compound  space group  case  functional  result  measured
Ni3CuAl2  P3m1  -1.2% biaxial strain in the (11-20) plane  DFT-r2SCAN  lattice constant a 2.619 Å; lattice constant c 11.64 Å; density 6.971 g/cm³; mean distance to the nearest neighbour 2.425 Å; shortest distance from Ni to its first shell of neighbours 2.408 Å; longest distance from Ni to its first shell of neighbours 2.665 Å  -
ordered Mg0.25Cd0.75Te  I-42m  -  DFT-HSE06  lattice constant a 6.534 Å; lattice constant c 13.08 Å; density 5.186 g/cm³; mean distance to the nearest neighbour 2.813 Å; shortest distance from Cd to its first shell of neighbours 2.841 Å; longest distance from Cd to its first shell of neighbours 2.843 Å  -
SnTiBa2O6  P4/mmm  -  DFT-HSE06  lattice constant a 5.719 Å; lattice constant c 4.063 Å; density 6.712 g/cm³; mean distance to the nearest neighbour 2.166 Å; shortest distance from Sn to its first shell of neighbours 2.032 Å; longest distance from Sn to its first shell of neighbours 2.076 Å  -
C2H8N2  P2_1/c  at 2 GPa  HSE06+D3  lattice constant a 4.785 Å; lattice constant b 4.895 Å; lattice constant c 6.826 Å; density 1.323 g/cm³; mean distance to the nearest neighbour 1.055 Å; shortest distance from C to its first shell of neighbours 1.092 Å  C2H8N2 (P21/c): a = 5.065, b = 7.181, c = 5.508 Å (224 K, X-ray diffraction, on the paper's own axes)